Within r2SCAN, AlN in F-43m is found to have a V/N of 10.5 Å3/atom. In experiments on AlN (P63mc), the volume is 10.43 Å³/atom (diffraction).

Within r2SCAN, Pb3ZrTi2O9 in Cmmm (at 2 GPa) is found to have a V/N of 12.8 Å3/atom.

Within MEAM (force field), Co$_2$Pd in Immm (-3% isotropic strain within the (001) plane) (remark: doubtful: it relaxed to a cell whose proportions differ from the given one's by over 8%) is found to have a V/N of 12.1 Å3/atom.

Zr$_3$Fe$_4$Sb$_2$ in P-62m was studied in PBE, where its V/N equals 17.1 Å3/atom.

Within r2SCAN+rVV10, NbPtS$_2$Se$_2$ in C2/m is found to have a V/N of 21.6 Å3/atom.

PbSrHf$_2$O$_6$ in P4/mmm (under 12 GPa pressure) was studied in LDA, where its V/N equals 12.8 Å3/atom.

Within PBEsol, TaNb$_2$VO$_{10}$ in Pm (under uniaxial strain of -2% in the [010] direction) is found to have a V/N of 13.3 Å3/atom.

Within PW91, PbGe$_4$ in I-4m2 (+3.6% isotropic strain within the (001) plane) is found to have a V/N of 28.9 Å3/atom.

Na$_2$AgF$_4$ in Cmmm was studied in SevenNet-0 (machine-learned potential), where its V/N equals 16.3 Å3/atom.

Pb$_2$F$_3$Cl in R3m was studied in PBEsol, where its V/N equals 20.6 Å3/atom.

AuCdSn2 in P-3m1 (+3% biaxial strain in the (10-10) plane) was studied in PBEsol, where its V/N equals 25.1 Å3/atom.

Sn$_2$GeSe$_6$ in P-31m (-1.2% isotropic strain within the (0001) plane) was studied in r2SCAN+D3(BJ), where its V/N equals 24.9 Å3/atom.